Calculated properties

SiO2 in Pna21
functional: PBE
lattice parameter a: 5.133 Å
b: 7.110 Å
lattice parameter c: 5.083 Å
ρ: 2.151 g/cc
average nearest-neighbour interatomic distance: 1.626 Å
shortest interatomic contact: 1.626 Å
measured: SiO2 (amorphous, fused quartz fiber): density 2.2 g/cm³

Zr2SiGe in P21/m, Nb substituting for Zr (next to 3 Ge and 4 Si), 12.5% Nb
functional: PBE
lattice parameter a: 5.332 Å
b: 3.841 Å
lattice parameter c: 7.037 Å
⟨dNN⟩ (dopant site, 7-fold coordination): 2.792 Å
volumetric strain based on volume per atom: -1.626 %

α-trisilicon tetranitride in No. 159, O substituting for N (site 2 of 4), 1 of 16 replaced
functional: LDA
lattice parameter a: 7.784 Å
lattice parameter c: 5.582 Å
⟨dNN⟩ (dopant site, 3-fold coordination): 1.804 Å
volumetric strain based on volume per atom: 1.263 %

HfCo2 in No. 227, Fe substituting for Co, 1 of 16 replaced
functional: PBEsol
lattice parameter a: 6.765 Å
⟨dNN⟩ (dopant site, 6-fold coordination): 2.378 Å
volumetric strain based on volume per atom: 0.335 %

lead(II) sulfite (PbSO3) in No. 11
functional: PBEsol
lattice parameter a: 4.474 Å
b: 5.319 Å
lattice parameter c: 6.316 Å
measured: a = 4.542, b = 5.333, c = 6.413 Å (single crystal, X-ray diffraction, on the paper's own axes)

tungstic oxide (WO3) in No. 113, Nb substituting for W, 1 of 8 replaced
functional: PBE
lattice parameter a: 7.672 Å
lattice parameter c: 3.932 Å
⟨dNN⟩ (dopant site, 6-fold coordination): 1.992 Å
volumetric strain based on volume per atom: 0.807 %

ordered Cd0.5Zn0.5Te in No. 115, Ag substituting for Cd, dopant: Ag, 12.5%
functional: LDA
lattice parameter a: 4.338 Å
lattice parameter c: 6.305 Å
⟨dNN⟩ (dopant site, 4-fold coordination): 2.688 Å
volumetric strain based on volume per atom: -1.107 %

AuIn4 in No. 139
functional: r2SCAN
lattice parameter a: 3.368 Å
lattice parameter c: 21.14 Å

arsenopyrite iron sulfarsenide
functional: LDA
lattice parameter a: 5.621 Å
b: 5.550 Å
lattice parameter c: 5.644 Å
ρ: 6.635 g/cc
average nearest-neighbour interatomic distance: 2.208 Å
conventional-cell β: 112.2 degrees
measured: a = 5.761, b = 5.684, c = 5.767 Å (single crystal, 298 K, single-crystal X-ray diffraction, on the paper's own axes), density 6.08 g/cm³ (arsenopyrite)

LiMgVO4 in No. 63, P substituting for O (4-fold site), 1 of 16 replaced
functional: PBE
lattice parameter a: 5.891 Å
b: 8.731 Å
lattice parameter c: 6.359 Å
mean distance between the dopant and the closest atom: 2.199 Å
volumetric strain based on volume per atom: 5.714 %

MoSiC2 in No. 186, P substituting for C (3-fold site), dopant: P, 25%
functional: PBEsol
lattice parameter a: 3.148 Å
lattice parameter c: 11.92 Å
⟨dNN⟩ (dopant site, 3-fold coordination): 2.210 Å
volumetric strain based on volume per atom: 11.28 %

eta2-AlCu, Sn substituting for Al (next to 6 Al and 6 Cu), dopant: Sn, 10%
functional: r2SCAN
lattice parameter a: 12.12 Å
b: 4.103 Å
lattice parameter c: 6.930 Å
⟨dNN⟩ (dopant site, 12-fold coordination): 2.787 Å
volumetric strain based on volume per atom: 3.263 %

In6AlP2As5 in Cm
functional: PBEsol
lattice parameter a: 18.37 Å
b: 4.223 Å
lattice parameter c: 10.34 Å
conventional-cell β: 111.9 degrees

CuSnO2 in No. 99
functional: r2SCAN+D3(BJ)
lattice parameter a: 3.788 Å
lattice parameter c: 4.423 Å
ρ: 5.606 g/cc
average nearest-neighbour interatomic distance: 2.003 Å
avg. interlayer spacing: 4.423 Å

InGaAl2O6 in No. 8
functional: PBEsol
lattice parameter a: 12.32 Å
b: 3.067 Å
lattice parameter c: 5.889 Å

ordered Cd0.5Zn0.5S in No. 115, Al substituting for Cd, 1 of 8 replaced
functional: r2SCAN
lattice parameter a: 3.967 Å
lattice parameter c: 5.667 Å
⟨dNN⟩ (dopant site, 4-fold coordination): 2.292 Å
volumetric strain based on volume per atom: -0.158 %

LiNbO3-type zinc tin trioxide, Ga substituting for Zn, 1 of 8 replaced
functional: PBEsol
lattice parameter a: 5.297 Å
lattice parameter c: 14.10 Å
⟨dNN⟩ (dopant site, 3-fold coordination): 1.943 Å
volumetric strain based on volume per atom: 0.940 %

fcc cobalt metal, substitutional Zn dopant, 1 of 27 replaced
functional: PBEsol
lattice parameter a: 3.472 Å
⟨dNN⟩ (dopant site, 12-fold coordination): 2.497 Å
volumetric strain based on volume per atom: 0.615 %

ordered GeS0.5Se0.5 in No. 31
functional: rev-vdW-DF2
lattice parameter a: 3.764 Å
b: 10.80 Å
lattice parameter c: 4.390 Å

Al4In4Sb5As3 in P3m1, Hg substituting for In (site 1 of 4), 8.33% Hg
functional: PBE
lattice parameter a: 4.389 Å
lattice parameter c: 29.31 Å
⟨dNN⟩ (dopant site, 4-fold coordination): 2.717 Å
volumetric strain based on volume per atom: -0.431 %

beta-SrSi2 in I41/amd
functional: PBEsol
lattice parameter a: 4.397 Å
lattice parameter c: 13.75 Å
ρ: 3.592 g/cc
average nearest-neighbour interatomic distance: 2.604 Å
shortest interatomic contact: 2.323 Å
measured: a = 4.438, c = 13.83 Å (α-ThSi2 type, high-pressure high-temperature synthesised form, X-ray diffraction), density 3.51 g/cm³ (α-ThSi2 type, high-pressure high-temperature synthesised form, X-ray diffraction)

Li2Ag2Cl3Br in No. 160
functional: PBEsol
lattice parameter a: 3.787 Å
lattice parameter c: 37.25 Å
ρ: 4.478 g/cc
average nearest-neighbour interatomic distance: 2.635 Å
shortest interatomic contact: 2.574 Å

TiCu in No. 62
functional: PBE
lattice parameter a: 5.222 Å
b: 4.203 Å
lattice parameter c: 5.299 Å
ρ: 6.363 g/cc
average nearest-neighbour interatomic distance: 2.584 Å
shortest interatomic contact: 2.584 Å
measured: TiCu (amorphous): density 6.25 g/cm³

ordered Ge0.25Si0.75 in No. 160, Sb substituting for Ge, +1.5% biaxial strain in the (0001) plane (cubic {111}), 1 in 7 substituted
functional: PBEsol
lattice parameter a: 3.938 Å
lattice parameter c: 19.04 Å
⟨dNN⟩ (dopant site, 4-fold coordination): 2.579 Å
volumetric strain based on volume per atom: 0.565 %

C14 ZrMn2
functional: PBEsol
lattice parameter a: 4.859 Å
lattice parameter c: 8.094 Å
ρ: 8.072 g/cc
average nearest-neighbour interatomic distance: 2.556 Å
shortest interatomic contact: 2.385 Å
measured: a = 5.03, c = 8.22 Å (MgZn2 type (C14))

ZrWS3Se in No. 156, Fe substituting for W, 1 of 4 replaced
functional: rev-vdW-DF2
lattice parameter a: 3.390 Å
lattice parameter c: 12.34 Å
⟨dNN⟩ (dopant site, 6-fold coordination): 2.399 Å
volumetric strain based on volume per atom: -0.525 %

TaMoS4 in No. 187, P substituting for S (next to 3 Mo), 1 of 36 replaced
functional: PBE+D3(BJ)
lattice parameter a: 3.232 Å
lattice parameter c: 11.95 Å
⟨dNN⟩ (dopant site, 3-fold coordination): 2.429 Å
volumetric strain based on volume per atom: -0.231 %

nickel (Ni), (110) slab, with a thickness of about 7 Å
functional: PBEsol
lattice parameter a: 2.448 Å
b: 3.461 Å
average nearest-neighbour interatomic distance: 2.365 Å
distance between the outermost atomic planes: 5.927 Å

gallium(II) selenide (GaSe), Si substituting for Ga in a sheet, biaxially strained in plane by +2%, doped at 1 in 18
functional: PBEsol
lattice parameter a: 3.827 Å
distance between the outermost atomic planes: 4.786 Å
⟨dNN⟩ (dopant site, 4-fold coordination): 2.384 Å
areal strain based on area per atom: 0.000 %

samarium oxide chloride (SmOCl) in No. 129
functional: PBEsol
lattice parameter a: 3.918 Å
lattice parameter c: 6.708 Å
measured: a = 3.982, c = 6.721 Å (powder X-ray diffraction)

Hf2SSe2Te in No. 156, P substituting for Te, 1 of 4 replaced
functional: r2SCAN+D3(BJ)
lattice parameter a: 3.731 Å
lattice parameter c: 12.62 Å
⟨dNN⟩ (dopant site, 3-fold coordination): 2.530 Å
volumetric strain based on volume per atom: -1.757 %

Cu3AsSe4 in No. 121, Sb substituting for As, 1 of 4 replaced
functional: PBEsol
lattice parameter a: 5.561 Å
lattice parameter c: 11.04 Å
⟨dNN⟩ (dopant site, 4-fold coordination): 2.604 Å
volumetric strain based on volume per atom: 1.350 %